TaHfMoS₆ in P3m1
functional: r2SCAN+D3(BJ)
DOS within ~0.2 eV of EF: 0.334 states/eV per atom
Voigt–Reuss–Hill shear modulus: 30.34 GPa
E_VRH: 76.26 GPa
c11: 193.7 GPa
c12: 67.08 GPa
c13: 8.25 GPa

MgGa₄O₇ in C2/c, at a pressure of 6 GPa
functional: WC
theoretical smallest valence-to-conduction band gap at the same k-point: 2.841 eV

Cs₂GeClBr₅ in I4mm
functional: PBEsol
compression modulus: 11 GPa

ZnTe in P6422, +1.2% biaxial strain in the (11-20) plane
functional: SevenNet-0+D3(BJ) (machine-learned potential)
ΔE vs. the undeformed cell: 1.582 meV atom⁻¹
mean in-plane normal stress in the tension-positive convention: 0.821 GPa

RbKS in F-43m
functional: PBEsol
atomic volume: 35.5 Å³/atom

BaVAsO6 in P312
functional: PBEsol+U
orientationally averaged electronic relative permittivity εr,∞: 4.571
zero-frequency electronic refractive index (directional average): 2.138

body-centered cubic Sr
functional: r2SCAN
atomic volume: 55.6 Å³/atom
measured: Sr (Fm-3m): volume 56.32 Å³/atom (diffraction)

kesterite Cu₂ZnGeTe₄, +1% equibiaxial strain in (110)
functional: LDA
wavenumber of the lowest-lying optical phonon at the Brillouin zone centre (negative if imaginary): 56.79 cm-1

ordered Mg₀.₅Cd₀.₅S₀.₅Se₀.₅ in P3m1, at a pressure of 4 GPa
functional: TPSSh
theoretical E_gap: 2.38 eV

ordered PbSnSe₀.₅STe₀.₅ in Pmmm
functional: r2SCAN
maximum zone-centre vibrational frequency of the computational cell: 215.9 cm-1

GeSi2 in I41/amd, -2% uniaxial strain along [100]
functional: LDA
theoretical smallest valence-to-conduction band gap at the same k-point: 0.300 eV

CsK₂TlCl₄ in P2/m, +2.4% equibiaxial strain in (001)
functional: HSE06
theoretical smallest valence-to-conduction band gap at the same k-point: 5.187 eV
ΔE vs. the undeformed cell: 2.658 meV atom⁻¹
mean in-plane normal stress in the tension-positive convention: 0.493 GPa

Kr in Pm-3n
functional: CHGNet 0.3.0+D3(BJ) (machine-learned potential)
atomic volume: 53.6 Å³/atom

Ti2CoAl3 in R-3m, at 8 GPa
functional: PBEsol+DMFT
maximum dynamically screened moment of a d shell in the paramagnetic state: 0.291 Bohr magnetons
max. d-shell μ_inst: 1.650 Bohr magnetons
mass enhancement m*/m: 1.284

Ba₄Ga₃Si₅ in P3m1
functional: HSE06
atomic volume: 26.2 Å³/atom

Cu2ZnGeTe2Se2 in P1
functional: vdW-DF-C09
atomic volume: 24.9 Å³/atom

ThCr2Si2-type LaCo2P2 in I4/mmm, at 4 GPa
functional: MACE-MPA-0 (machine-learned potential)
atomic volume: 15.3 Å³/atom

orthorhombic CaGeO₃ perovskite
functional: PBEsol
remark: without LO-TO splitting
top zone-centre optical mode: 751 cm-1

La₃InS₆ in R3
functional: PBEsol
enthalpy of formation: -1.71 eV per atom

SnSi₂Ge₃ in I-4m2, under uniaxial strain of +1% in the [001] direction
functional: PBEsol
ΔE vs. the undeformed cell: 0.652 meV atom⁻¹
uniaxial stress σ (positive in tension): 0.906 GPa

Ta₄WRe in P4/mmm
functional: PBEsol
remark: without LO-TO splitting
top zone-centre optical mode: 202 cm-1

BaAg₂Sn₃ in P6/mmm
functional: PBEsol+SOC
DOS within ~0.2 eV of EF: 0.432 states/eV per atom

ordered Hg₀.₂₅Mg₀.₇₅S₀.₂₅Te₀.₇₅ in P3m1
functional: PBEsol+U
atomic volume: 30.8 Å³/atom

kotulskite (PdTe), under uniaxial strain of -0.75% in the [0001] direction
functional: PET-OMat-S (machine-learned potential)
remark: without LO-TO splitting
top zone-centre optical mode: 177 cm-1

ordered Zr₀.₅Hf₀.₅SeTe in P2/m
functional: HSE06+D3(BJ)
enthalpy of formation: -1.26 eV per atom

Cd₂Si₂P₃Bi in C2
functional: GW (G0W0@HSE06)
theoretical E_gap: 1.21 eV

ScHfTi₂N₄ in P2/m
functional: PBEsol+DMFT
theoretical E_gap: 0.00 eV

MgTiIrZn in F-43m
functional: r2SCAN-L
DOS within ~0.2 eV of EF: 0.755 states/eV per atom
mean Fermi speed: 3.197 10⁵ m/s

ordered MgS₀.₅Te₀.₅ in R3m, +4.5% (0001) biaxial strain, out-of-plane dimension fixed
functional: HSE06
theoretical E_gap: 2.32 eV

W3Rh5 in Amm2
functional: r2SCAN
λep: 0.456
electron MFP at room temperature: 4.554 nm

rocksalt ZrC, under uniaxial strain of +2% in the [111] direction
functional: SG4
remark: without LO-TO splitting
top zone-centre optical mode: 450 cm-1
measured: unstrained ZrC (Fm-3m): zone-centre TO phonon 13 THz (zone-centre optical mode, TO and LO not distinguished)

TiWCrC₃ in P3m1, in the TiWTaC₃ lattice
functional: PBEsol
remark: without LO-TO splitting
top zone-centre optical mode: 626 cm-1